DFT results

SnAl$_{2}$ (I4/mmm, No. 139) / r2SCAN / formation energy 0.25 eV atom⁻¹
Al$_{3}$Ga$_{2}$InAs$_{6}$ (P31m, No. 157) / r²SCAN+D3(BJ) / elastic constant C$_{33}$ 157.8 GPa / elastic constant C$_{44}$ 34.07 GPa / Poisson's ratio (Hill) 0.262 / calculated Vickers hardness (empirical relation) 6.336 GPa / longitudinal sound velocity v$_{l}$ (polycrystalline) 5.284 km/s / v$_{t}$ (polycrystal) 3.003 km/s
GeS (Pnma, No. 62), with the lattice vectors of GeSe / rVV10 / average electron effective mass 0.34 m_e
ReMo$_{2}$WS$_{8}$, sheet / RPBE / WF 4.22 eV
AlPt$_{4}$Ti (F$\bar{4}$3m, No. 216) / r2SCAN / DOS within ~0.2 eV of E$_{F}$ 0.696 states/eV per atom
ordered Ge$_{0.25}$Si$_{0.75}$ (P$\bar{4}$m2, No. 115), -4.5% biaxial strain in (001), no Poisson relaxation / GFN1-xTB (tight binding) (remark: without LO-TO splitting) / highest-frequency Γ mode without LO–TO splitting 509 cm-1; vs measured: Ge0.25Si0.75 (diamond-type random alloy, Fd-3m): highest zone-centre phonon = 502 cm⁻¹ (film, 300 K, Raman scattering)
Nb$_{3}$Ta$_{4}$C$_{7}$ (R$\bar{3}$m, No. 166), +1% (0001) biaxial strain / PET-OMat-S (machine-learned potential) / volume 11.4 A^3/atom
ordered Ta$_{0.5}$Nb$_{0.5}$N (P$\bar{6}$m2, No. 187), P$\bar{6}$m2 ordered phase, 50% dissimilar pairs / PBEsol / theoretical energy band gap 0.00 eV